Computed values

In experiments on unstrained SiO2 (P42/mnm), a = 4.179, c = 2.665 Å (powder).
Task: estimate the PBE result for stishovite (SiO2) (P42/mnm) (under -3.6% of biaxial strain in the (001) plane).
Answer: unit-cell parameter a 4.081 Å and length of lattice vector c 2.750 Å

Q: What does PBEsol give for a carbon-on-boron substitution (C_B) in MnB2 (P6/mmm) (1 in 16)?
A: The unit-cell parameter a is 2.960 Å, the length of lattice vector c is 2.937 Å, the doped-site bond distance d_avg, averaged over the 3 nearest neighbours is 1.632 Å and the volume change per atom is 0.076 %.

Task: estimate the PBEsol result for a (10-10) film of VP (about 8 Å thick).
Answer: unit-cell parameter a 3.094 Å, lattice constant b 6.269 Å, nearest-neighbor distance averaged over all atoms 2.327 Å and thickness between the outermost atoms 7.179 Å

Q: What does PBEsol give for ScHf5 (P-62m)?
A: The unit-cell parameter a is 5.490 Å, the length of lattice vector c is 4.978 Å, the D_calc is 11.98 g/cm^3, the nearest-neighbor distance averaged over all atoms is 3.085 Å and the closest atom–atom distance is 3.079 Å.

Task: estimate the PBEsol result for an iron-on-zinc substitution (Fe_Zn) (site 1 of 2) in MgZn4O5 (Imm2) (12.5% Fe).
Answer: unit-cell parameter a 3.241 Å, lattice constant b 16.16 Å, length of lattice vector c 4.528 Å, doped-site bond distance d_avg, averaged over the 4 nearest neighbours 1.951 Å and volume change per atom 0.522 %

Q: What does PBE+D3(BJ) give for an antimony-on-platinum substitution (Sb_Pt) in SnPtS3Se (P3m1) (under -0.8% of biaxial strain in the (0001) plane (on the ordered crystal's own axes), 11.1% Sb)?
A: The unit-cell parameter a is 3.618 Å, the length of lattice vector c is 11.15 Å, the doped-site bond distance d_avg, averaged over the 6 nearest neighbours is 2.572 Å and the volume change per atom is 0.177 %.

Task: estimate the PBE result for a silver-on-cobalt substitution (Ag_Co) in CoNiAl2 (Fm-3m) (1 in 8).
Answer: unit-cell parameter a 5.802 Å, doped-site bond distance d_avg, averaged over the 8 nearest neighbours 2.608 Å and volume change per atom 2.310 %

Task: estimate the PBEsol result for a magnesium-on-titanium substitution (Mg_Ti) in Ti2WSi6 (C222) (1 in 8).
Answer: unit-cell parameter a 4.674 Å, lattice constant b 8.101 Å, length of lattice vector c 6.515 Å, doped-site bond distance d_avg, averaged over the 10 nearest neighbours 2.702 Å and volume change per atom 0.869 %